DFT results

Within r²SCAN+rVV10, orthorhombic Mg3Cs2GeAs4 (C222, No. 21) is found to have a mean Bader basin volume (Cs) of 38.0 Å³, a mean Bader basin volume (Mg) of 6.8 Å³, a mean Bader basin volume (Ge) of 19.6 Å³ and a mean Bader basin volume (As) of 41.8 Å³. monoclinic Ti6P2N (C2/m, No. 12) was studied in r²SCAN, where its mean Bader charge (Ti) equals 1.00 e, its mean Bader charge (P) equals -2.07 e and its mean Bader charge (N) equals -1.89 e. Within r²SCAN+U, Rb2U3WO12 (C2/m) is found to have a formation energy of -2.94 eV/atom. tetragonal PbRbCsBr4 (I4mm, No. 107) was studied in r²SCAN+rVV10, where its electron effective mass equals 0.34 m_e. tetragonal Cu2Ba3O4F2 (I4/mmm, No. 139) was studied in r²SCAN+U, where its energy above hull equals 20 meV/atom and its density equals 6.17 g/cm³. monoclinic MnCaP4O12 (C2/c, No. 15) was studied in r²SCAN+U, where its gap slope with pressure equals -92.2 meV/GPa, its calculated gap slope with log volume equals 4.45 eV, its log moment slope with log volume equals 0.02 and its hydrostatic bulk modulus equals 48.2 GPa. orthorhombic PdCo5 (Cmmm, No. 65) was studied in r²SCAN, where its electrons per atom (filled shells, Co 3d) equals 7.7, its band centre from the Fermi level (filled shells, Co 3d) equals -2.85 eV, its electrons per atom (filled shells, Pd 4d) equals 9.3 and its band centre from the Fermi level (filled shells, Pd 4d) equals -3.89 eV. Within r²SCAN+U, cubic MnFr2F6 (Fm-3m, No. 225) is found to have an effective density of valence states at 300 K of 2.7e+20 per cm³, a distance to the next valence band of its spin of 0.00 eV and a distance to the valence top of the other spin of 0.50 eV. In the lab, CsPbF3 (Pm-3m) shows a refractive index of 1.599 (powder, at 589 nm, grain immersion). cubic CsPbF3 (Pm-3m) was studied in r²SCAN shifted to the HSE06 gap, where its refractive index at long wavelengths equals 1.70, its electronic permittivity equals 2.89, its refractive index at 589 nm equals 1.74, its Abbe number equals 24, its onset of direct absorption at 1 per μm equals 3.82 eV and its calculated onset above band gap equals 0.01 eV. tetragonal FeSrGe (P4/nmm, No. 129) was studied in r²SCAN, where its nearest neighbours (Fe–Ge) equals 2.56 Å and its nearest neighbours (Sr–Fe) equals 3.20 Å. tetragonal AlZnPt2Ca (I-4m2, No. 119) was studied in r²SCAN, where its resistivity times mean free path along worst axis equals 13.1 ×10⁻¹⁶ Ω m². monoclinic PtNa3F7 (Cm, No. 8) was studied in HSE, where its calculated band gap equals 4.34 eV. cubic WNiSrBaO6 (F-43m, No. 216) was studied in r²SCAN+U, where its electrons per atom (filled shells, O 2p) equals 5.1 and its band centre from the valence band top (filled shells, O 2p) equals -2.12 eV. orthorhombic Ru5Nb2ZrB2 (Cmmm, No. 65) was studied in r²SCAN, where its absorption of a small sphere in water (400 to 700 nm) equals 6.2 μm²/μm³ and its absorption of a small sphere in water (700 to 1350 nm) equals 1.7 μm²/μm³. Within r²SCAN, cubic TcEuSrH6 (F-43m, No. 216) is found to have a magnetisation of 0.65 T. Within r²SCAN, Mg3Pd4Cu (R-3m) is found to have a volume of 14.9 Å³/atom.